{"formula": "orthorhombic LiAsSe2", "sg": "#29", "experiment": "LiAsSe2 (Cc): volume 21.74 Å³/atom (100 K, diffraction)", "xc": "DFT (r2SCAN)", "volume per atom [Å^3/atom]": 23.4}
{"formula": "orthorhombic RbGeBr3", "sg": "#74", "experiment": "RbGeBr3 (Pna21): volume 34.80 Å³/atom (diffraction)", "xc": "r2SCAN+rVV10", "volume per atom [Å^3/atom]": 32.2}
{"formula": "monoclinic RbNaCoO3", "sg": "#15", "xc": "r2SCAN+U", "total magnetic moment per atom [μ_B/atom]": 0.00}
{"formula": "monoclinic BaSrBiF", "sg": "#14", "case": "treated as non-magnetic", "xc": "DFT (r2SCAN)", "formation enthalpy [eV atom⁻¹]": -2.33}
{"formula": "delafossite AuAlO2", "sg": "#166", "xc": "hybrid DFT (HSE06)", "computed lowest direct bandgap [eV]": 2.67}
{"formula": "monoclinic Fe3Sn2F13", "sg": "#5", "xc": "DFT (PBE)", "maximum local magnetic moment [μB]": 3.81, "volume magnetization μ_0M [T]": 0.00, "abs(P(E_F)) [%]": 0.0, "lowest energy among non-FM spin configurations, referenced to FM [meV per magnetic atom]": -230}
{"formula": "monoclinic CsCrBi2Sb", "sg": "#6", "xc": "DFT (r2SCAN)", "volume per atom [Å^3/atom]": 38.0}
{"formula": "ZrSe3", "sg": "P21/m", "xc": "DFT (PBE)", "total magnetic moment per atom [μ_B/atom]": 0.00}